DFT results

DyNi9Si2 (space group I41/amd) by DFT (PBE) -> cell volume per atom 12.2 Å³/atom
SiSn (space group F-43m, cubic) by RPBE -> cell volume per atom 28.5 Å³/atom
ZrW₄C₅ (zirconium tungsten carbide) (space group P-6m2, hexagonal) by MACE-MPA-0 (machine-learned potential) -> cell volume per atom 10.8 Å³/atom
TlAlZr₂O₆ (thallium aluminum zirconium oxide) (space group Amm2, orthorhombic) by SevenNet-0 (machine-learned potential) -> cell volume per atom 19.1 Å³/atom
InAl2P3 (space group P3m1) by PET-MAD-S 1.6 (machine-learned potential) -> cell volume per atom 22.2 Å³/atom
Ga₂AlPSb₂ (space group P3m1, trigonal) by PET-MAD-S 1.6 (machine-learned potential) -> cell volume per atom 26.2 Å³/atom
MgZn₂O₃ (magnesium zinc oxide) (space group P3m1, trigonal), +1.5% biaxial strain in the (0001) plane by SevenNet-l3i5 (machine-learned potential) -> cell volume per atom 12.5 Å³/atom
TaNbO₅ (tantalum niobium oxide) (space group Pmm2, orthorhombic) by SevenNet-l3i5+D3(BJ) (machine-learned potential) -> cell volume per atom 12.7 Å³/atom
W₃ReS₈ (tungsten rhenium sulfide) (space group Pmm2, orthorhombic) by PBE+D3(BJ) -> cell volume per atom 17.3 Å³/atom
HfTi₃O₈ (hafnium titanium oxide) (space group C2/m, monoclinic) by CHGNet 0.3.0+D3(BJ) (machine-learned potential) -> cell volume per atom 11.0 Å³/atom
In₂Pb intermetallic (space group Fm-3m, cubic) by PET-MAD-S 1.6 (machine-learned potential) -> cell volume per atom 33.0 Å³/atom
Bi₂Sb₂S₃Se₃ (space group R3m, rhombohedral) by revPBE+D3 -> cell volume per atom 26.6 Å³/atom
TiMoAl₆ intermetallic (space group P4/mmm, tetragonal) by DFT-LDA -> cell volume per atom 14.8 Å³/atom
BaCaHf2O6 (space group P4mm) by vdW-DF-cx -> cell volume per atom 14.2 Å³/atom
W2MoGeSi5 (space group Cm), -1.5% uniaxial strain along [001] by SevenNet-0 (machine-learned potential) -> cell volume per atom 13.9 Å³/atom
indium (In) (space group I-43d, cubic), -2% biaxial strain in the (001) plane by PET-OMAD-S (machine-learned potential) -> cell volume per atom 25.4 Å³/atom; vs observed: unstrained In (I4/mmm): volume 26.02 Å³/atom (diffraction)